Calculated properties

[HSE06+D3(BJ)-ATM] RbNaBi2F8 [P2/m, monoclinic]: computed minimum direct band gap = 6.045 eV
[HSE06@PBE] InGaP2 [P3m1], +2% uniaxial strain along [11-20]: computed minimum direct band gap = 1.283 eV [experimental value: unstrained InGaP2 (alloy, F-43m): band gap 1.9 eV (295 K)]
[LDA] ScIn2GaO6 [P-6m2, hexagonal]: computed minimum direct band gap = 1.699 eV
[GGA-PBE] La2YScO6 [P3m1, trigonal]: computed minimum direct band gap = 3.377 eV